HSE06 run on copper cadmium germanium sulfide in Pmn2_1, #31, P = 12 GPa finished: mean atomic volume = 18 Å^3/atom [experiment: Cu2CdGeS4 (Pmn21) at ambient pressure: volume 19.85 Å³/atom (diffraction)]
N12 run on Sc2Ti2O7 in Fd-3m, #227 finished: mean atomic volume = 10 Å^3/atom
rev-vdW-DF2 run on B3N2P in Fmm2, #42 finished: mean atomic volume = 11 Å^3/atom
GGA-PBEsol run on MgPb3Se2Te2 in R3m, #160, (10-10)-plane biaxial strain: -1% finished: mean atomic volume = 29 Å^3/atom
PET-OMAD-S (machine-learned potential) run on Mg6GaAl in P4/mmm finished: mean atomic volume = 20 Å^3/atom
GGA-PBEsol run on MnRuRhGe in F-43m, #216, (001)-plane biaxial strain: -1% finished: mean atomic volume = 13 Å^3/atom
CHGNet 0.3.0 (machine-learned potential) run on Lu2Pb2O7 in Fd-3m, #227, P = 4 GPa finished: mean atomic volume = 13 Å^3/atom
PET-OMat-S (machine-learned potential) run on Nb5CuAl4 in P4/mmm, #123, (110)-plane biaxial strain: +1.6% finished: mean atomic volume = 17 Å^3/atom